the ScTi5N4(111) surface (P-1, triclinic) was studied in r²SCAN, where its work function equals 3.17 eV.

Within r²SCAN+rVV10, cubic tin(II) telluride (nonmagnetic calculation) is found to have a ΔHf of -0.28 eV/atom. As measured, SnTe (cubic, Fm-3m) has a formation enthalpy of -61.1 kJ/mol, or -0.317 eV/atom.

PtBe (R-3m, rhombohedral) was studied in r²SCAN, where its average volume per atom equals 12.1 Å^3/atom.

Within r²SCAN, the orthorhombic manganese phosphide(011) surface is found to have a work function of 5.12 eV.

ordered W0.75Mo0.25Al2 (C222, orthorhombic) was studied in r²SCAN, where its total magnetic moment per atom equals 0.00 Bohr magnetons per atom.

Within r²SCAN, Y2ScSi2 (Immm, orthorhombic) is found to have a total magnetic moment per atom of 0.00 Bohr magnetons per atom.

PbLu4Se3 (Pm-3m) was studied in r²SCAN+rVV10, where its D_calc equals 9.99 g/cm³, its energy above the lowest-energy combination of other phases equals 62 meV per atom, its cohesive energy per atom equals 5.21 eV/atom and its density of states at the Fermi energy equals 0.32 per eV per atom.

Rb3Al11O18 (C2/m) was studied in r²SCAN+rVV10, where its average volume per atom equals 11.8 Å^3/atom.

PbMg24Zn7O32 (Pm-3m, cubic) was studied in HSE, where its computed band gap with SOC equals 3.58 eV.

Within r²SCAN, the TaReO6(010) surface (P2_1, monoclinic) (remark: may be polar) is found to have a specific surface energy of 0.69 J m⁻².

Within r²SCAN, the (-112) surface of ScNiPd4Pt8 (P-1) is found to have a specific surface energy of 1.66 J m⁻².

the ZnWN2(10-13) surface (P6_3/mmc, hexagonal) was studied in r²SCAN, where its specific surface energy equals 2.14 J m⁻².

K3TaNb2O9 (Cmm2) was studied in r²SCAN for the defects, against the other code's G0W0 band edges, where its n-type pinning energy below the G0W0 conduction band minimum equals -1.23 eV.

The (010) surface of Mg2TeS (Pnma) was studied in r²SCAN, where its specific surface energy equals 0.36 J m⁻².

Within r²SCAN+rVV10, against HSE06's band edges, H at an interstitial site in HgBe2Te3 (Cc, monoclinic) is found to have a donor transition level below the conduction band minimum of 1.35 eV, an acceptor ionization energy of 0.78 eV, a depth ΔE of the deepest defect level from the closer of Ec and Ev of 0.78 eV and an E_f(H_i⁺, EF = E_VBM) of 1.25 eV.

CuNi9O10 (P-1, triclinic) was studied in r²SCAN+U, where its average volume per atom equals 9.2 Å^3/atom.

PdPt3Sc4O14 (Pmna, orthorhombic) was studied in r²SCAN, where its total magnetic moment per atom equals 0.00 Bohr magnetons per atom.

Within r²SCAN, ThMnB2 (Pnma) is found to have a bulk elastic modulus of 101 GPa.

the Ga5As3S3(120) surface (Pna2_1, orthorhombic) was studied in r²SCAN+rVV10, where its specific surface energy equals 0.73 J m⁻².

Within r²SCAN, D019 yttrium trialuminide (P6_3/mmc, hexagonal) (elements: metals) is found to have a lowest energy change on exchanging the positions of two dissimilar atoms of 3.42 eV.

Within r²SCAN, AgMg2GaSe4 (Pmn21) is found to have a ΔHf of -1.00 eV/atom.

Zr2Sb2O7 (C2/c) was studied in HSE, where its computed band gap Eg equals 3.02 eV.

zinc orthoborate (Zn3(BO3)2) (Pnnm, orthorhombic) was studied in HSE, where its computed band gap Eg equals 4.76 eV.

SmPd5Si (P4/mmm, tetragonal) was studied in r²SCAN (remark: 4f moments left out), where its total magnetic moment per atom equals 0.00 Bohr magnetons per atom.

Within a learned potential, on a structure that the potential relaxed and DFT didn't, NaSrAlMoO6 (F-43m, cubic) is found to have a MLIP-relaxed volume (no DFT relaxation) of 10.94 Å^3/atom, a MLIP formation energy (MLIP-relaxed structure, no DFT relaxation) of -2.722 eV/atom and an energy relative to competing phases from a machine-learning potential, on a geometry optimized with the potential but not with DFT of 91 meV per atom.

Within HSE, silicon carbide (SiC) (Iba2, orthorhombic) is found to have a ΔHf of -0.14 eV/atom. As measured, SiC (3C, F-43m) has a formation enthalpy of -62.7 kJ/mol (298 K).

YZrSiS2 (P4/nmm, tetragonal) was studied in r²SCAN, where its ΔHf equals -1.66 eV/atom.

CoGeTe (R3) was studied in r²SCAN, where its average volume per atom equals 18.7 Å^3/atom.

Within r²SCAN, a dilute Cu dopant in Hf9V11Si10 (Pmm2, orthorhombic) is found to have a Cu solution energy E_sol of 1.14 eV, a ΔH_sol(Cu) at saturation of 1.14 eV, a lattice volume change per dissolved copper atom of 0.3 Å³ and a ΔH_sol(saturation) − ΔH_sol(elemental reference) of 0.00 eV.

Pm31MgN31S (I4mm, tetragonal) was studied in r²SCAN, where its ΔHf equals -1.67 eV/atom.

α-PbO (P4/nmm) was studied in HSE, where its computed lowest direct bandgap equals 3.24 eV and its computed band gap with SOC equals 1.81 eV. When it is measured, the smallest direct gap is 2.84 eV (300 K, optical absorption) and the band gap is 1.96 eV (α, direct).

Within r²SCAN, PtAlSi (F-43m) is found to have a ΔHf of -0.80 eV/atom.